Relaxed structures from a DFT study of Pd on Sb's site in Sb2S3 (Pnma)

They can include metastable forms and reference structures, such as a clean host or a free molecule. Learned potentials proposed many of the starting structures, and made any amorphous part.

A periodic cell (PdS36Sb23, charge -1), relaxed in r2SCAN+rVV10 with forces of up to 0.12 eV/Å left:
60
Lattice="0 0 -11.2231 0 -11.4668 0 -11.522 0 0" pbc="T T T"
Sb -7.804 -10.331 -11.213
Sb -3.721 -10.334 -11.205
Sb -9.703 -6.932 -10.781
Sb -1.809 -6.926 -10.751
Sb -5.748 -6.93 -10.348
S -5.794 -1.48 -10.126
S -9.601 -1.407 -10.132
S -1.988 -1.429 -10.124
S -9.838 -9.259 -9.817
S -1.651 -9.253 -9.817
S -5.782 -9.198 -9.399
S -11.502 -6.258 -8.866
Sb -7.721 -2.582 -8.898
Sb -3.861 -2.601 -8.896
Sb -0.023 -2.514 -8.91
S -7.696 -6.294 -8.722
S -3.801 -6.334 -8.725
S -7.704 -0.555 -7.362
S -3.86 -0.571 -7.365
S -0.018 -0.503 -7.367
Sb -7.694 -8.262 -7.229
Sb -3.804 -8.301 -7.197
Sb -11.5 -8.189 -7.243
S -9.623 -3.453 -6.573
S -1.912 -3.456 -6.582
S -5.773 -3.443 -6.582
S -5.74 -7.315 -5.915
S -9.608 -7.13 -5.933
S -1.883 -7.146 -5.945
Sb -9.623 -1.165 -5.624
Sb -5.788 -1.17 -5.608
Sb -1.946 -1.169 -5.629
Sb -7.685 -4.555 -4.835
Sb -3.837 -4.554 -4.837
Sb -11.518 -4.545 -4.811
S -7.763 -10.118 -4.453
S -3.76 -10.121 -4.474
S -0.009 -10.029 -4.532
S -7.682 -2.283 -3.867
S -3.861 -2.282 -3.872
S -0.008 -2.28 -3.825
Sb -5.769 -9.085 -3.22
Sb -9.656 -8.966 -3.19
Sb -1.882 -8.973 -3.205
S -5.759 -5.213 -3.085
S -9.573 -5.144 -3.071
S -1.947 -5.14 -3.072
S -5.738 -11.059 -1.731
S -9.84 -10.916 -1.577
S -1.687 -10.903 -1.552
Sb -5.753 -3.195 -1.556
Sb -9.567 -3.101 -1.574
Sb -1.933 -3.1 -1.569
S -11.509 -7.443 -1.318
S -7.66 -8.099 -1.06
S -3.851 -8.092 -1.029
S -7.673 -4.28 -0.301
S -3.82 -4.284 -0.301
S -11.508 -4.114 -0.272
Pd -11.508 -10.137 -0.068

A periodic cell (PdS36Sb23, charge -1, atomic moments summing to 1.6 μB), relaxed in r2SCAN+rVV10:
60
Lattice="0 0 -11.2231 0 -11.4668 0 -11.522 0 0" pbc="T T T"
Sb -9.641 -6.893 -10.627
Sb -1.865 -6.895 -10.62
Sb -5.753 -6.916 -10.406
S -5.796 -1.462 -10.143
S -9.632 -1.405 -10.149
S -1.963 -1.428 -10.142
S -9.735 -9.196 -9.676
S -1.761 -9.195 -9.673
S -5.76 -9.157 -9.412
Sb -7.727 -2.565 -8.919
Sb -3.863 -2.58 -8.91
Sb -0.026 -2.529 -8.904
S -11.51 -6.234 -8.805
S -7.701 -6.263 -8.728
S -3.801 -6.277 -8.731
S -7.702 -0.558 -7.365
S -3.864 -0.565 -7.366
S -0.019 -0.526 -7.362
Sb -7.681 -8.274 -7.248
Sb -3.805 -8.287 -7.239
Sb -11.499 -8.215 -7.234
S -9.618 -3.46 -6.583
S -5.774 -3.468 -6.594
S -1.921 -3.46 -6.59
S -5.734 -7.269 -5.948
S -1.886 -7.157 -5.948
S -9.592 -7.148 -5.941
Sb -9.624 -1.179 -5.617
Sb -5.789 -1.196 -5.621
Sb -1.951 -1.182 -5.62
Sb -7.688 -4.578 -4.844
Sb -3.841 -4.579 -4.838
Sb -0.001 -4.562 -4.835
S -7.73 -10.089 -4.526
S -3.799 -10.097 -4.524
S -0.006 -10.048 -4.543
S -7.692 -2.305 -3.865
S -3.854 -2.304 -3.87
S -0.011 -2.294 -3.842
Sb -9.615 -8.975 -3.249
Sb -5.766 -9.038 -3.247
Sb -1.917 -8.984 -3.249
S -9.595 -5.177 -3.076
S -5.76 -5.215 -3.086
S -1.929 -5.176 -3.075
S -5.75 -11.011 -1.749
S -9.737 -10.898 -1.629
S -1.771 -10.901 -1.615
Sb -5.753 -3.182 -1.572
Sb -9.583 -3.13 -1.586
Sb -1.925 -3.131 -1.578
S -11.511 -7.809 -1.086
S -7.654 -8.048 -1.035
S -3.856 -8.049 -1.023
S -7.67 -4.27 -0.314
S -3.827 -4.275 -0.31
S -11.508 -4.204 -0.308
Pd -11.508 -10.028 -0.079
Sb -7.786 -10.302 -0.017
Sb -3.719 -10.303 -0.006

A periodic cell (PdS36Sb23, charge +1), relaxed in r2SCAN+rVV10:
60
Lattice="0 0 -11.2231 0 -11.4668 0 -11.522 0 0" pbc="T T T"
Sb -3.774 -10.311 -11.212
Sb -5.765 -6.958 -10.494
Sb -9.636 -6.814 -10.54
Sb -1.914 -6.832 -10.524
S -9.633 -1.397 -10.168
S -5.783 -1.449 -10.172
S -1.931 -1.421 -10.162
S -9.821 -9.23 -9.772
S -1.69 -9.225 -9.743
S -5.789 -9.194 -9.441
Sb -3.845 -2.552 -8.925
Sb -7.712 -2.538 -8.938
Sb -0.012 -2.529 -8.905
S -3.784 -6.364 -8.72
S -11.513 -6.26 -8.745
S -7.766 -6.333 -8.734
S -3.852 -0.555 -7.369
S -7.687 -0.548 -7.366
S -0.005 -0.532 -7.36
Sb -3.821 -8.363 -7.189
Sb -11.51 -8.279 -7.152
Sb -7.709 -8.337 -7.233
S -9.599 -3.464 -6.597
S -5.757 -3.468 -6.606
S -1.916 -3.462 -6.607
S -5.764 -7.308 -5.993
S -9.587 -7.183 -5.908
S -1.91 -7.187 -5.933
Sb -9.606 -1.196 -5.625
Sb -5.769 -1.203 -5.632
Sb -1.933 -1.195 -5.625
Sb -11.508 -4.548 -4.858
Sb -7.671 -4.569 -4.848
Sb -3.831 -4.57 -4.847
S -0.021 -9.976 -4.557
S -3.781 -10.091 -4.463
S -7.766 -10.092 -4.426
S -7.669 -2.314 -3.858
S -3.846 -2.311 -3.866
S -0.002 -2.297 -3.853
Sb -9.637 -8.84 -3.314
Sb -1.923 -8.847 -3.324
Sb -5.779 -9.001 -3.205
S -9.591 -5.181 -3.089
S -5.748 -5.243 -3.098
S -1.906 -5.191 -3.088
S -5.736 -11 -1.735
S -9.864 -10.768 -1.592
S -1.694 -10.771 -1.582
Sb -9.574 -3.153 -1.586
Sb -5.742 -3.221 -1.582
Sb -1.907 -3.17 -1.576
S -7.655 -8.035 -1.012
S -3.87 -8.031 -0.973
S -0.017 -7.876 -1.046
S -11.487 -4.252 -0.309
S -7.67 -4.289 -0.304
S -3.803 -4.302 -0.299
Pd -0.006 -9.955 -0.088
Sb -7.766 -10.301 0

A periodic cell (PdS36Sb23, charge -2, atomic moments summing to 0.8 μB), relaxed in r2SCAN+rVV10 with forces of up to 0.12 eV/Å left:
60
Lattice="0 0 -11.2231 0 -11.4668 0 -11.522 0 0" pbc="T T T"
Sb -7.899 -10.214 -11.196
Sb -1.78 -6.894 -10.599
Sb -9.566 -6.825 -10.536
Sb -5.651 -6.886 -10.314
S -5.778 -1.452 -10.134
S -1.971 -1.468 -10.115
S -9.621 -1.39 -10.148
S -1.702 -9.217 -9.811
S -5.714 -9.155 -9.39
S -9.524 -9.007 -9.358
Sb -3.863 -2.615 -8.901
Sb -7.726 -2.538 -8.915
Sb -0.016 -2.55 -8.91
S -3.718 -6.288 -8.669
S -0.055 -6.18 -8.742
S -7.462 -6.13 -8.603
S -3.857 -0.59 -7.359
S -7.685 -0.538 -7.358
S -0.003 -0.543 -7.365
Sb -7.66 -8.238 -7.317
Sb -0.014 -8.206 -7.255
Sb -3.766 -8.269 -7.099
S -9.599 -3.476 -6.585
S -5.765 -3.464 -6.567
S -1.905 -3.468 -6.601
S -9.607 -7.17 -5.981
S -5.633 -7.224 -5.838
S -1.851 -7.179 -5.828
Sb -9.616 -1.184 -5.623
Sb -5.751 -1.176 -5.597
Sb -1.932 -1.2 -5.621
Sb -7.685 -4.571 -4.853
Sb -3.859 -4.601 -4.845
Sb -0.006 -4.592 -4.822
S -11.483 -10.132 -4.589
S -3.887 -10.099 -4.55
S -7.736 -10.109 -4.538
S -7.68 -2.308 -3.859
S -3.827 -2.311 -3.864
S -0.012 -2.307 -3.848
Sb -9.61 -8.994 -3.316
Sb -5.758 -9.015 -3.273
Sb -1.823 -9.226 -3.075
S -9.585 -5.163 -3.075
S -5.749 -5.196 -3.082
S -1.914 -5.213 -3.069
S -2.04 -11.29 -1.725
S -5.842 -10.978 -1.704
S -9.816 -10.831 -1.626
Sb -5.735 -3.157 -1.573
Sb -1.918 -3.162 -1.594
Sb -9.562 -3.11 -1.586
S -3.84 -8.109 -1.095
S -7.699 -7.968 -0.96
S -11.308 -7.576 -0.973
Pd -0.364 -9.841 -0.728
S -7.65 -4.251 -0.319
S -3.834 -4.282 -0.312
S -11.48 -4.165 -0.288
Sb -3.845 -10.33 -0.016

A periodic cell (PdS36Sb23, atomic moments summing to 0.7 μB), relaxed in r2SCAN+rVV10:
60
Lattice="0 0 -11.2231 0 -11.4668 0 -11.522 0 0" pbc="T T T"
Sb -9.648 -6.855 -10.649
Sb -1.879 -6.862 -10.63
Sb -5.757 -6.944 -10.441
S -5.796 -1.461 -10.153
S -9.629 -1.405 -10.152
S -1.966 -1.428 -10.145
S -9.823 -9.23 -9.799
S -1.687 -9.225 -9.781
S -5.782 -9.2 -9.449
Sb -7.726 -2.561 -8.926
Sb -3.862 -2.576 -8.916
Sb -0.026 -2.525 -8.901
S -11.516 -6.255 -8.813
S -7.732 -6.321 -8.751
S -3.795 -6.355 -8.74
S -7.701 -0.562 -7.362
S -3.868 -0.569 -7.364
S -0.019 -0.521 -7.362
Sb -7.701 -8.302 -7.24
Sb -3.82 -8.336 -7.204
Sb -11.508 -8.234 -7.213
S -9.62 -3.464 -6.583
S -5.775 -3.469 -6.584
S -1.922 -3.465 -6.594
S -5.753 -7.298 -5.972
S -1.905 -7.166 -5.957
S -9.595 -7.155 -5.943
Sb -9.626 -1.186 -5.623
Sb -5.788 -1.198 -5.616
Sb -1.95 -1.19 -5.626
Sb -7.687 -4.567 -4.836
Sb -3.843 -4.566 -4.835
Sb -0.001 -4.55 -4.834
S -0.02 -10 -4.567
S -7.756 -10.098 -4.471
S -3.778 -10.104 -4.488
S -7.69 -2.304 -3.857
S -3.857 -2.3 -3.863
S -0.015 -2.293 -3.838
Sb -9.639 -8.904 -3.282
Sb -1.915 -8.905 -3.288
Sb -5.772 -9.031 -3.225
S -9.6 -5.173 -3.072
S -5.76 -5.227 -3.088
S -1.929 -5.177 -3.072
S -5.74 -11.022 -1.754
S -9.858 -10.828 -1.606
S -1.688 -10.83 -1.598
Sb -5.755 -3.2 -1.57
Sb -9.58 -3.135 -1.574
Sb -1.928 -3.144 -1.569
S -0.002 -7.714 -1.151
S -7.66 -8.055 -1.045
S -3.866 -8.051 -1.024
S -7.674 -4.285 -0.305
S -3.826 -4.29 -0.3
S -11.507 -4.208 -0.294
Pd -0.006 -9.975 -0.114
Sb -7.788 -10.31 -0.021
Sb -3.741 -10.31 -0.014

A periodic cell (PdS36Sb23, charge -1), relaxed in r2SCAN+rVV10:
60
Lattice="0 0 -11.2231 0 -11.4668 0 -11.522 0 0" pbc="T T T"
Sb -5.765 -6.978 -10.539
Sb -9.668 -6.97 -10.208
Sb -1.859 -6.971 -10.234
S -9.618 -1.459 -10.201
S -5.782 -1.457 -10.186
S -1.945 -1.46 -10.198
S -5.768 -9.278 -9.614
S -9.624 -9.295 -9.493
S -1.908 -9.291 -9.489
Sb -7.697 -2.579 -8.942
Sb -3.859 -2.58 -8.95
Sb -0.014 -2.548 -8.926
S -7.648 -6.349 -8.696
S -3.889 -6.337 -8.722
S -0.008 -6.36 -8.424
S -7.7 -0.572 -7.403
S -3.837 -0.575 -7.403
S -0.007 -0.527 -7.411
Sb -7.635 -8.403 -7.143
Sb -3.866 -8.369 -7.142
S -5.762 -3.46 -6.653
S -9.605 -3.448 -6.623
S -1.915 -3.449 -6.618
Pd -0.004 -7.693 -6.425
S -9.325 -7.207 -5.854
S -5.759 -7.22 -5.948
S -2.2 -7.148 -5.849
Sb -9.604 -1.171 -5.656
Sb -1.935 -1.168 -5.657
Sb -5.769 -1.211 -5.629
Sb -11.51 -4.571 -4.875
Sb -7.67 -4.575 -4.888
Sb -3.822 -4.576 -4.886
S -0.015 -9.44 -4.841
S -7.685 -10.045 -4.585
S -3.868 -10.049 -4.595
S -7.681 -2.291 -3.902
S -3.846 -2.288 -3.901
S -0.002 -2.309 -3.871
Sb -5.777 -8.986 -3.297
Sb -2.027 -8.772 -3.305
Sb -9.535 -8.746 -3.317
S -9.586 -5.204 -3.13
S -5.754 -5.23 -3.12
S -1.918 -5.202 -3.131
S -9.67 -10.899 -1.959
S -1.877 -10.91 -1.944
S -5.771 -10.971 -1.799
Sb -9.586 -3.194 -1.58
Sb -5.745 -3.222 -1.596
Sb -1.898 -3.191 -1.584
S -0.015 -8.009 -1.08
S -7.717 -8.01 -1.02
S -3.82 -8.002 -1
S -11.5 -4.313 -0.344
S -7.66 -4.324 -0.329
S -3.815 -4.322 -0.335
Sb -0.006 -10.285 -0.182
Sb -7.754 -10.274 -0.058
Sb -3.793 -10.274 -0.033

A periodic cell (PdS36Sb23, charge +1), relaxed in r2SCAN+rVV10 with forces of up to 0.12 eV/Å left:
60
Lattice="0 0 -11.2231 0 -11.4668 0 -11.522 0 0" pbc="T T T"
Sb -9.443 -7.074 -10.6
Sb -1.976 -7.064 -10.475
Sb -5.768 -6.883 -10.467
S -9.61 -1.433 -10.198
S -5.776 -1.442 -10.198
S -1.942 -1.431 -10.208
S -9.646 -9.277 -9.576
S -5.76 -9.226 -9.607
S -1.86 -9.287 -9.476
Sb -7.687 -2.546 -8.915
Sb -3.847 -2.525 -8.913
Sb -0.022 -2.477 -8.887
S -7.694 -6.375 -8.763
S -3.904 -6.372 -8.802
S -0.836 -6.309 -7.557
Sb -3.947 -8.542 -7.439
S -7.693 -0.537 -7.402
S -3.845 -0.511 -7.4
S -0.001 -0.456 -7.399
Sb -7.711 -8.444 -7.185
S -5.76 -3.427 -6.664
S -9.61 -3.417 -6.627
S -1.905 -3.337 -6.605
Pd -11.515 -7.985 -6.162
S -2.124 -7.136 -6.215
S -5.747 -7.309 -6.078
S -9.339 -7.247 -5.814
Sb -5.798 -1.188 -5.626
Sb -9.611 -1.148 -5.647
Sb -1.942 -1.085 -5.631
Sb -11.52 -4.466 -4.859
Sb -7.693 -4.546 -4.882
Sb -3.849 -4.498 -4.863
S -3.764 -9.909 -4.687
S -11.428 -9.759 -4.661
S -7.588 -10.087 -4.606
S -7.68 -2.272 -3.901
S -3.849 -2.243 -3.875
S -11.519 -2.221 -3.837
Sb -5.684 -8.85 -3.542
Sb -9.452 -8.837 -3.346
Sb -1.835 -8.879 -3.125
S -9.587 -5.184 -3.13
S -5.749 -5.208 -3.141
S -1.93 -5.209 -3.141
S -9.562 -10.964 -1.888
S -1.912 -10.982 -1.871
S -5.705 -10.805 -1.83
Sb -9.599 -3.196 -1.561
Sb -5.741 -3.228 -1.571
Sb -1.89 -3.229 -1.565
S 0 -8.114 -1.141
S -7.725 -7.992 -0.985
S -3.705 -7.974 -0.952
S -11.494 -4.326 -0.321
S -7.66 -4.331 -0.31
S -3.814 -4.338 -0.31
Sb -11.451 -10.363 -0.075
Sb -7.692 -10.383 -0.113
Sb -3.805 -10.331 -0.021

A periodic cell (PdS36Sb23, charge +3), relaxed in r2SCAN+rVV10 with forces of up to 0.11 eV/Å left:
60
Lattice="0 0 -11.2231 0 -11.4668 0 -11.522 0 0" pbc="T T T"
Sb -0.012 -10.309 -11.163
Sb -9.636 -6.842 -10.579
Sb -1.905 -6.82 -10.546
Sb -5.766 -6.746 -10.46
S -9.596 -1.424 -10.199
S -5.778 -1.412 -10.202
S -1.961 -1.405 -10.2
S -9.732 -9.088 -9.375
S -1.782 -9.072 -9.352
S -5.767 -9.001 -9.041
Sb -7.696 -2.47 -8.879
Sb -3.848 -2.466 -8.891
S -11.511 -6.352 -8.798
Sb -0.015 -2.376 -8.85
S -7.792 -6.104 -8.712
S -3.734 -6.113 -8.692
Pd -11.507 -8.487 -7.866
Sb -7.587 -8.179 -7.417
Sb -3.936 -8.21 -7.413
S -7.668 -0.448 -7.368
S -3.869 -0.449 -7.371
S -0.009 -0.336 -7.358
S -9.611 -3.354 -6.686
S -1.912 -3.35 -6.678
S -5.762 -3.409 -6.613
S -5.758 -7.227 -5.97
S -10.427 -7.683 -5.926
S -0.953 -7.563 -5.9
Sb -9.593 -1.136 -5.614
Sb -5.771 -1.138 -5.634
Sb -1.95 -1.123 -5.622
Sb -7.68 -4.541 -4.91
Sb -3.837 -4.535 -4.914
Sb -0.008 -4.5 -4.915
S -7.667 -9.988 -4.554
S -3.848 -9.99 -4.563
S -0.005 -10.428 -4.114
S -7.72 -2.302 -3.88
S -3.811 -2.301 -3.878
S -0.003 -2.282 -3.868
Sb -5.756 -8.842 -3.398
Sb -9.638 -9.014 -3.303
Sb -1.869 -8.991 -3.322
S -9.615 -5.284 -3.168
S -1.9 -5.266 -3.169
S -5.755 -5.181 -3.193
S -5.757 -10.953 -1.779
S -9.484 -10.987 -1.67
S -2.051 -10.954 -1.677
Sb -9.595 -3.311 -1.613
Sb -1.902 -3.299 -1.606
Sb -5.752 -3.199 -1.592
S -0.01 -8.065 -1.005
S -7.614 -8.037 -0.82
S -3.913 -8.032 -0.769
S -11.507 -4.359 -0.261
S -7.624 -4.344 -0.327
S -3.862 -4.338 -0.321
Sb -7.644 -10.415 -0.091
Sb -3.882 -10.418 -0.081

A periodic cell (PdS36Sb23, charge -3), relaxed in r2SCAN+rVV10 with forces of up to 0.11 eV/Å left:
60
Lattice="0 0 -11.2231 0 -11.4668 0 -11.522 0 0" pbc="T T T"
Sb -5.755 -7.002 -10.56
Sb -9.69 -6.92 -10.412
Sb -1.819 -6.92 -10.432
S -9.64 -1.456 -10.162
S -5.791 -1.484 -10.17
S -1.935 -1.457 -10.158
S -9.61 -9.24 -9.58
S -1.92 -9.235 -9.568
S -5.767 -9.219 -9.537
Sb -7.703 -2.564 -8.873
Sb -3.871 -2.563 -8.878
Sb -0.022 -2.559 -8.887
S -3.81 -6.271 -8.76
S -0.004 -6.362 -8.744
S -7.728 -6.279 -8.738
S -3.847 -0.553 -7.388
S -0.007 -0.567 -7.351
S -7.697 -0.549 -7.388
Sb -7.699 -8.275 -7.162
Sb -3.801 -8.258 -7.181
S -5.771 -3.44 -6.691
S -9.601 -3.465 -6.595
S -1.92 -3.467 -6.594
Pd -11.51 -6.869 -6.331
S -5.753 -7.21 -5.98
S -9.285 -7.139 -5.659
S -2.227 -7.116 -5.678
Sb -5.765 -1.198 -5.674
Sb -9.648 -1.204 -5.54
Sb -1.884 -1.208 -5.537
Sb -11.514 -4.686 -4.935
Sb -7.704 -4.626 -4.857
Sb -3.798 -4.631 -4.859
S -0.019 -9.971 -4.719
S -7.719 -10.081 -4.608
S -3.844 -10.103 -4.623
S -7.675 -2.308 -3.866
S -3.853 -2.306 -3.873
S -0.004 -2.152 -3.819
Sb -9.639 -8.904 -3.432
Sb -1.938 -8.945 -3.429
Sb -5.781 -9.03 -3.249
S -5.751 -5.28 -3.081
S -9.579 -5.209 -3.12
S -1.93 -5.207 -3.124
S -9.61 -10.97 -1.837
S -5.767 -11.047 -1.825
S -1.932 -10.979 -1.823
Sb -9.574 -3.161 -1.636
Sb -5.742 -3.238 -1.608
Sb -1.906 -3.155 -1.639
S -7.639 -8.082 -1.115
S -3.893 -8.079 -1.095
S -0.012 -8.041 -1.075
S -11.503 -4.267 -0.396
S -7.676 -4.301 -0.347
S -3.799 -4.293 -0.343
Sb -7.761 -10.313 -0.065
Sb 0 -10.299 -0.082
Sb -3.78 -10.306 -0.032

A periodic cell (PdS36Sb23, charge -2, atomic moments summing to 0.8 μB), relaxed in r2SCAN+rVV10 with forces of up to 0.17 eV/Å left:
60
Lattice="0 0 -11.2231 0 -11.4668 0 -11.522 0 0" pbc="T T T"
Sb -5.762 -6.992 -10.546
Sb -9.686 -6.924 -10.259
Sb -1.835 -6.928 -10.278
S -9.624 -1.463 -10.193
S -5.78 -1.463 -10.171
S -1.942 -1.458 -10.187
S -5.768 -9.257 -9.572
S -9.628 -9.261 -9.533
S -1.904 -9.261 -9.521
Sb -7.693 -2.577 -8.917
Sb -3.863 -2.577 -8.923
Sb -0.017 -2.554 -8.924
S -7.691 -6.315 -8.698
S -3.847 -6.303 -8.724
S -0.009 -6.348 -8.53
S -7.713 -0.572 -7.392
S -3.825 -0.574 -7.39
S -0.004 -0.545 -7.388
Sb -7.667 -8.338 -7.119
Sb -3.831 -8.309 -7.128
S -5.766 -3.451 -6.678
S -9.603 -3.469 -6.615
S -1.915 -3.469 -6.608
Pd -0.013 -7.464 -6.324
S -5.753 -7.215 -5.955
S -9.263 -7.137 -5.736
S -2.272 -7.081 -5.729
Sb -9.615 -1.189 -5.623
Sb -5.766 -1.218 -5.627
Sb -1.921 -1.188 -5.621
Sb -11.514 -4.635 -4.908
Sb -7.69 -4.608 -4.879
Sb -3.818 -4.605 -4.884
S -0.015 -9.48 -4.846
S -7.691 -10.068 -4.592
S -3.859 -10.075 -4.605
S -7.673 -2.292 -3.889
S -3.853 -2.282 -3.889
S -0.003 -2.312 -3.877
Sb -5.771 -9.018 -3.283
Sb -9.555 -8.794 -3.342
Sb -2.001 -8.824 -3.329
S -5.752 -5.264 -3.098
S -9.588 -5.202 -3.129
S -1.919 -5.195 -3.134
S -9.651 -10.927 -1.912
S -1.892 -10.941 -1.905
S -5.764 -11.003 -1.797
Sb -9.577 -3.172 -1.598
Sb -5.743 -3.233 -1.62
Sb -1.901 -3.166 -1.607
S -0.012 -8.02 -1.091
S -7.673 -8.035 -1.041
S -3.864 -8.026 -1.031
S -11.5 -4.285 -0.365
S -7.668 -4.311 -0.341
S -3.805 -4.304 -0.345
Sb -0.007 -10.28 -0.143
Sb -7.759 -10.283 -0.049
Sb -3.784 -10.277 -0.028

A periodic cell (PdS36Sb23, atomic moments summing to 0.7 μB), relaxed in r2SCAN+rVV10 with forces of up to 0.11 eV/Å left:
60
Lattice="0 0 -11.2231 0 -11.4668 0 -11.522 0 0" pbc="T T T"
Sb -5.777 -7.019 -10.476
Sb -9.665 -6.976 -10.221
Sb -1.875 -6.975 -10.24
S -9.615 -1.454 -10.215
S -5.78 -1.449 -10.196
S -1.944 -1.447 -10.214
S -5.767 -9.322 -9.599
S -9.616 -9.299 -9.506
S -1.928 -9.296 -9.498
Sb -3.853 -2.563 -8.955
Sb -7.694 -2.569 -8.95
Sb -0.015 -2.529 -8.929
S -7.64 -6.37 -8.688
S -3.882 -6.36 -8.672
S -0.004 -6.372 -8.454
S -7.699 -0.57 -7.4
S -3.829 -0.565 -7.399
S -0.003 -0.512 -7.414
Sb -7.658 -8.451 -7.133
Sb -3.886 -8.447 -7.121
S -5.757 -3.455 -6.658
S -9.607 -3.449 -6.626
S -1.91 -3.45 -6.621
Pd -0.032 -7.648 -6.424
S -5.773 -7.254 -5.964
S -9.339 -7.185 -5.882
S -2.217 -7.139 -5.867
Sb -9.605 -1.178 -5.657
Sb -1.925 -1.173 -5.665
Sb -5.77 -1.215 -5.627
Sb -11.507 -4.554 -4.869
Sb -7.668 -4.567 -4.894
Sb -3.829 -4.552 -4.88
S -0.015 -9.389 -4.845
S -7.697 -10.032 -4.589
S -3.85 -10.025 -4.581
S -11.52 -2.305 -3.853
S -7.679 -2.29 -3.905
S -3.842 -2.277 -3.892
Sb -5.775 -8.961 -3.307
Sb -2.01 -8.772 -3.269
Sb -9.513 -8.732 -3.318
S -9.578 -5.212 -3.138
S -5.752 -5.23 -3.132
S -1.921 -5.208 -3.135
S -9.674 -10.874 -1.958
S -1.86 -10.897 -1.95
S -5.776 -10.963 -1.825
Sb -9.581 -3.215 -1.576
Sb -5.742 -3.235 -1.588
Sb -1.899 -3.208 -1.577
S -0.028 -7.989 -1.066
S -7.689 -7.983 -1.007
S -3.833 -7.999 -1.021
S -11.495 -4.321 -0.338
S -7.644 -4.344 -0.323
S -3.82 -4.335 -0.325
Sb -0.006 -10.277 -0.154
Sb -7.753 -10.295 -0.082
Sb -3.801 -10.289 -0.054

A periodic cell (PdS36Sb23, charge +2, atomic moments summing to 0.7 μB), relaxed in r2SCAN+rVV10 with forces of up to 0.11 eV/Å left:
60
Lattice="0 0 -11.2231 0 -11.4668 0 -11.522 0 0" pbc="T T T"
Sb -9.441 -7.058 -10.611
Sb -2.002 -7.055 -10.525
Sb -5.773 -6.86 -10.445
S -9.604 -1.419 -10.201
S -5.772 -1.447 -10.193
S -1.949 -1.425 -10.209
S -9.643 -9.268 -9.58
S -5.756 -9.216 -9.58
S -1.861 -9.265 -9.489
Sb -7.689 -2.535 -8.907
Sb -3.842 -2.519 -8.904
Sb -0.019 -2.441 -8.884
S -3.897 -6.364 -8.797
S -7.715 -6.373 -8.747
Sb -3.951 -8.558 -7.478
S -0.842 -6.325 -7.52
S -7.692 -0.53 -7.394
S -3.852 -0.51 -7.389
S -0.005 -0.432 -7.393
Sb -7.72 -8.451 -7.199
S -5.768 -3.434 -6.659
S -9.612 -3.421 -6.629
S -1.894 -3.344 -6.605
S -2.124 -7.169 -6.208
Pd -11.474 -7.948 -6.116
S -5.743 -7.336 -6.102
S -9.308 -7.264 -5.745
Sb -9.611 -1.146 -5.651
Sb -5.804 -1.193 -5.607
Sb -1.947 -1.088 -5.626
Sb -7.697 -4.539 -4.867
Sb -3.854 -4.512 -4.863
Sb -11.504 -4.453 -4.831
S -3.751 -9.9 -4.701
S -7.586 -10.095 -4.592
S -11.416 -9.744 -4.647
S -7.687 -2.268 -3.891
S -3.845 -2.26 -3.879
S 0.001 -2.217 -3.818
Sb -5.68 -8.834 -3.57
Sb -9.432 -8.86 -3.304
Sb -1.842 -8.872 -3.12
S -9.589 -5.192 -3.113
S -5.761 -5.22 -3.142
S -1.92 -5.22 -3.142
S -9.563 -10.981 -1.87
S -1.916 -10.984 -1.877
S -5.704 -10.798 -1.843
Sb -5.748 -3.237 -1.564
Sb -1.89 -3.233 -1.561
Sb -9.602 -3.2 -1.542
S 0 -8.109 -1.146
S -7.711 -7.993 -0.986
S -3.732 -7.966 -0.967
S -3.819 -4.351 -0.312
S -11.5 -4.328 -0.308
S -7.663 -4.34 -0.296
Sb -7.681 -10.378 -0.105
Sb -11.453 -10.35 -0.058
Sb -3.799 -10.338 -0.058

A periodic cell (PdS36Sb23, charge +1), relaxed in r2SCAN+rVV10:
60
Lattice="0 0 -11.2231 0 -11.4668 0 -11.522 0 0" pbc="T T T"
Sb -1.594 -6.976 -10.58
Sb -9.359 -6.896 -10.58
Sb -5.472 -7.021 -10.512
S -10.319 -0.939 -10.511
S -2.236 -1.496 -10.209
S -5.906 -1.514 -10.126
S -1.4 -9.391 -9.776
S -9.506 -9.257 -9.738
S -5.56 -9.265 -9.47
Sb -0.179 -2.315 -9.054
Sb -4.036 -2.667 -8.892
S -3.529 -6.48 -8.768
S -11.301 -6.31 -8.794
S -7.515 -6.323 -8.789
Sb -7.796 -2.423 -8.742
S -4.03 -0.591 -7.405
S -7.964 -0.374 -7.382
Sb -7.496 -8.33 -7.291
S -0.242 -0.47 -7.339
Sb -3.605 -8.435 -7.189
Sb -11.305 -8.3 -7.177
S -6.193 -3.342 -6.903
S -2.088 -3.497 -6.646
S -9.807 -3.449 -6.58
S -5.537 -7.358 -6.015
S -9.382 -7.183 -5.971
S -1.722 -7.234 -5.94
Sb -2.212 -1.22 -5.656
Sb -6.04 -1.139 -5.68
Sb -9.919 -1.172 -5.567
Sb -0.226 -4.528 -4.976
Sb -7.974 -4.558 -4.855
Sb -4.02 -4.651 -4.762
S -11.311 -9.974 -4.572
S -7.547 -10.07 -4.504
S -3.57 -10.144 -4.454
S -4.147 -2.325 -3.998
S -7.846 -2.286 -3.869
S -0.214 -2.306 -3.872
Sb -1.688 -8.933 -3.251
Sb -9.411 -8.834 -3.309
Sb -5.564 -9.04 -3.236
S -5.933 -5.266 -3.077
S -9.785 -5.189 -3.136
S -2.149 -5.198 -3.14
S -5.546 -11.06 -1.785
S -9.515 -10.817 -1.726
Sb -9.79 -3.122 -1.669
S -1.4 -10.909 -1.598
Sb -5.942 -3.238 -1.578
Sb -2.129 -3.171 -1.536
S -11.285 -8.017 -1.084
S -7.41 -8.073 -1.05
S -3.624 -8.102 -1.034
S -0.183 -4.268 -0.394
S -3.98 -4.346 -0.291
S -7.897 -4.208 -0.319
Sb -7.438 -10.349 -0.058
Pd -11.151 -10.13 -0.096
Sb -3.462 -10.364 -0.011
